{"compound": "BaZnGaF7", "space_group": "P21/c", "system": "(10-1) face", "method": "r2SCAN", "remark": "perhaps lowered by a distortion", "surface energy [J/m²]": 0.55}
{"compound": "Ba2Mn2As2O", "space_group": "C2/m", "method": "r2SCAN", "net moment [μB per atom]": 0.00}
{"compound": "ordered Sb2Se1.5S1.5", "space_group": "P21/m", "method": "HSE06", "calculated least direct gap [eV]": 1.64, "measured": "Sb2Se1.5S1.5 (alloy, Pnma): band gap 1.33 eV (nanostructure, optical absorption)"}
{"compound": "Cu2ZnSnTe3Se", "space_group": "Cm", "method": "HSE06 with spin-orbit coupling where it matters, at 300 K", "density-of-states mass of the holes in HSE06 [mₑ]": 0.37}
{"compound": "MnRuAs4", "space_group": "P21212", "method": "r2SCAN", "largest atomic moment [μB]": 3.11, "magnetisation [T]": 0.00, "lead of parallel spins over the best other order [meV per magnetic atom]": -19}
{"compound": "Y2GaSn", "space_group": "P21/m", "method": "r2SCAN+rVV10", "volume [Å³ per atom]": 25.4}
{"compound": "Nb5Pd2", "space_group": "Fmmm", "method": "a learned potential, on slabs that it relaxed and DFT didn't", "mean surface energy of the equilibrium shape, from slabs that a learned potential relaxed and DFT didn't [J/m²]": 2.55, "share of the equilibrium shape on its main form of face, from slabs that a learned potential relaxed and DFT didn't [%]": 34, "flatness of the equilibrium shape, from slabs that a learned potential relaxed and DFT didn't": 1.08, "elongation of the equilibrium shape, from slabs that a learned potential relaxed and DFT didn't": 1.01, "sphericity of the equilibrium shape, from slabs that a learned potential relaxed and DFT didn't": 0.96}
{"compound": "GaAl2P3", "space_group": "Cc", "method": "r2SCAN", "bulk modulus [GPa]": 89}
{"compound": "Mg14AlSb", "space_group": "P-6m2", "method": "r2SCAN", "net moment [μB per atom]": 0.00}
{"compound": "SmPt3Zn2", "space_group": "P6/mmm", "method": "r2SCAN", "shear modulus [GPa]": 77, "Young's modulus [GPa]": 201}
{"compound": "Sr3InAs3", "space_group": "Cmce", "method": "HSE06", "calculated band gap [eV]": 1.20}
{"compound": "YWN2", "space_group": "P-1", "system": "neutral vacant nitrogen site (Va_N)", "method": "r2SCAN", "change of the net moment by a vacancy [μB]": 0.90}